DFT results

Within PBE, HgCdSSe (P3m1) is found to have a bulk modulus B$_0$ of 47 GPa.
The (0001) facet of epsilon-Lu$_2$S$_3$ (film 6.0 angstroms in thickness) was studied in AM05, where its conduction band minimum below the vacuum level equals 2.45 eV.
The (101) surface of CuO (P42/mmc) (10.1 Å film) was studied in vdW-DF2, where its DOS within ~0.2 eV of E$_F$ equals 0.582 states/eV per atom.
Within PET-OMat-S (machine-learned potential), D019 Fe$_3$Ge (P6$_3$/mmc) is found to have an average volume per atom of 11.9 Å^3/atom. As measured, it has a volume of 12.21 Å³/atom (diffraction).
The (100) facet of matlockite-type BaHCl (film 6.6 angstroms in thickness) was studied in PBE, where its geometric slab thickness excluding atomic radii equals 4.609 angstrom and its smallest interatomic separation equals 2.533 angstrom.
Within LDA, a neutral Ta vacancy in Ta3Sn (Pm-3n) (32-atom cell, Sn-rich) is found to have a formation energy of 2.04 eV.
Within PBEsol, Al substituting for Ge (site 3 of 5) in Ge5SiN8 (Pm) (10% Al) is found to have an a of 8.016 angstrom, a lattice constant b of 3.048 angstrom, a lattice constant c of 7.988 angstrom, a ⟨d$_{NN}$⟩ (dopant site, 4-fold coordination) of 1.857 angstrom and a change in average atomic volume of 0.353 %.
Ga5AlN6 (P31m) was studied in r2SCAN, where its calculated E$_g$ equals 2.52 eV.
ordered In$_{0.2}$Ga$_{0.8}$ (P4/nbm) was studied in PBE (remark: doubtful: it includes the strain energy of another functional's geometry), where its formation energy per atom equals 0.07 eV/atom.
The neutral point defect $\mathrm{W_{Mo}}$ in ordered Mo$_{0.5}$W$_{0.5}$N (P$\bar{6}$m2) (supercell size: 32 atoms, reference: pure elements) was studied in PET-MAD-S 1.6 (machine-learned potential), where its formation energy equals 0.54 eV.
Within HSE06@PBE, the neutral point defect $\mathrm{V_{Se}}$ in Li$_2$Rb$_2$SeS (P2$_1$/m) (simulation box of 24 atoms) is found to have a calculated largest gap near E$_F$ of 2.363 eV and a calculated occupied-unoccupied gap of 1.264 eV.
The (11$\bar{2}$0) facet of GaInAsSb (R3m) (film 4.3 angstroms in thickness) was studied in PBE, where its valence band maximum below the vacuum level equals 4.87 eV.
Within r2SCAN, the (11$\bar{2}$0) facet of Co$_2$NiSi$_6$ (P$\bar{3}$m1) (film 7.5 angstroms in thickness) is found to have a surface energy σ of 1.82 J/m^2.
alpha-FeNaO$_2$ was studied in PBE (remark: not the ground state), where its DOS within ~0.2 eV of E$_F$ equals 0.347 states/eV per atom, its average electron speed at the Fermi level equals 1.130 10⁵ m/s, its near-E$_F$ spin polarization equals 1.61 % and its maximum local spin moment equals 3.823 μ_B. When FeNaO2 (β, Pna21) is measured, the ordered moment is 4.2 μB (for Fe, 290 K).
Within MACE-MPA-0 (machine-learned potential), an atomically thin sheet of TiWTe$_2$Se$_2$ is found to have a formation energy per atom of -0.58 eV/atom.
Within HSE06@PBE, the neutral point defect $\mathrm{V_{Se}}$ (site 1 of 2) in ordered CdS$_{0.5}$Se$_{0.5}$ (P3m1) (simulation box of 32 atoms) is found to have a calculated occupied-unoccupied gap of 1.939 eV.
The (110) surface of Nb2CrFe (P4/mmm) (8.6 Å film) was studied in PBEsol, where its magnetic moment per atom equals 0.33 μ_B/atom.
HfSnO4 (P21/m) was studied in PBE, where its formation energy per atom equals -2.51 eV/atom.
Within PBEsol, Cs$_6$OBr$_3$Cl (R$\bar{3}$c) is found to have a modulus of rigidity (Hill average) of 7.04 GPa, an isotropic Young's modulus in the Voigt–Reuss–Hill (VRH) scheme of 17.70 GPa, a c$_{11}$ of 19.66 GPa, a c$_{12}$ of 7.34 GPa, a c$_{13}$ of 7.53 GPa and a c$_{33}$ of 25.91 GPa.
AlGa$_4$As$_3$PSb (Cm) was studied in PBE+D3(BJ) (remark: doubtful: it includes the strain energy of another functional's geometry), where its mixing energy relative to Ga$_4$AlAs$_4$Sb and Ga$_4$AlP$_4$Sb in the Cm structure equals -1.377 meV per atom.
Within vdW-DF-C09, the neutral point defect $\mathrm{V_{Na}}$ (next to 6 Br) in Na$_2$NBr (P$\bar{6}$m2) (supercell size: 32 atoms, reference: pure elements) (remark: doubtful: it includes the strain energy of another functional's geometry) is found to have a formation energy of 1.32 eV.
Within PBE, the neutral point defect $\mathrm{V_{La}}$ (site 3 of 3) in YLa$_5$O$_9$ (R3) (simulation box of 30 atoms) is found to have a total spin magnetic moment of the cell of 3 μ_B and a maximum local spin moment of 0.306 μ_B.
Within LDA, the (100) facet of YAP (AlYO$_3$) (film 10.7 angstroms in thickness) is found to have a calculated minimum direct energy gap of 3.557 eV.
Within PBEsol, the (11$\bar{2}$0) facet of ordered GaAs$_{0.5}$Sb$_{0.5}$ (P3m1) (film 8.3 angstroms in thickness) is found to have a valence band maximum below the vacuum level of 4.97 eV.